DFT results

Calculations on Ca3AsSb (Pm-3m) with MACE-MPA-0 (machine-learned potential) yield an atomic volume of 32.7 Å³ per atom.
With GGA-PBE, we obtain for GeSiO4 (Cmmm) an atomic volume of 8.9 Å³ per atom.
With EAM (force field), we obtain for orthorhombic WMo (Cmme, orthorhombic) an atomic volume of 15.8 Å³ per atom.
Calculations on orthorhombic Sn₂S₃Se (Ima2, orthorhombic) with PET-OMAD-S (machine-learned potential) yield an atomic volume of 23.7 Å³ per atom.
With GGA-PBEsol, we obtain for monoclinic InCu₃O₂ (P2, monoclinic) an atomic volume of 15.1 Å³ per atom.
Calculations on SnSSe (P3m1) with PBE+D3(BJ) yield an atomic volume of 24.0 Å³ per atom.
With SevenNet-l3i5 (machine-learned potential), we obtain for orthorhombic WP₂ an atomic volume of 14.9 Å³ per atom. In experiments on WP2 (Cmc21), the volume is 14.64 Å³/atom (diffraction).
Calculations on FeB-type LaSi (Pnma, orthorhombic) with GGA-PBEsol yield an atomic volume of 24.8 Å³ per atom. Experimentally, it has a volume of 25.16 Å³/atom (diffraction).